DFT results

T2-Al2MgC2, -1.2% biaxial strain in the (0001) plane / GLLB-SC / hole mass (harmonic mean over directions): 0.641 m_e
β-BiF3 / HSE06@PBE / calculated band gap: 6.0 eV
ZrO2 (Pnma) / PBE / static dielectric constant: 8; vs experiment: ZrO2 (phase not stated): static permittivity 25
dolomite MgCaC2O6 (No. 148) / MACE-MPA-0 (machine-learned potential) / volume: 11 Å³ per atom; vs experiment: volume 10.69 Å³/atom (diffraction)
Cu7Ni (No. 225), -1% biaxial strain in the (001) plane / PBEsol / density of states within about 0.2 eV of the Fermi level: 0.322 states/eV per atom / energy relative to the unstrained cell: 1.226 meV/atom / mean in-plane stress, positive in tension: -1.708 GPa
La2GeSiO7 (No. 8) / PBEsol / calculated smallest direct gap: 4.234 eV
Ge8SiC (No. 44) / r²SCAN+rVV10 / density of states within about 0.2 eV of the Fermi level: 0.053 states/eV per atom
ordered Sc0.6In0.4N (No. 166), at 2 GPa / PET-OMat-S (machine-learned potential) / volume: 12 Å³ per atom